First-principles data

At the WC level, La2O2ClI (P4mm) shows a volume of 22 Å³/atom.
At the r2SCAN level, Na2Li2CaP2 (R-3m) (-2.4% uniaxial strain along [1-100]) shows a volume of 19 Å³/atom.
At the LDA level, RbCoSe₂ (I4̄m2, #119) shows a volume of 23 Å³/atom.
According to PBEsol, YZr₂NbO₈ (I4̄, #82) has a volume of 12 Å³/atom.
According to PET-OMat-S (machine-learned potential), InAl4N2P3 (R3m) has a volume of 18 Å³/atom.
When SrCu2Ga (R-3m) is measured, the volume is 20.96 Å³/atom (diffraction). At the PET-OMAD-S (machine-learned potential) level, SrCu₂Ga (C2/m, #12) shows a volume of 20 Å³/atom.
According to HSE06+D3, Sc₂CF₂ (R3̄m, #166) (biaxial ε∥ = +1.5%, (0001) plane) has a volume of 14 Å³/atom.
According to rVV10, BiSbSSe₂ (Cm, #8) has a volume of 28 Å³/atom.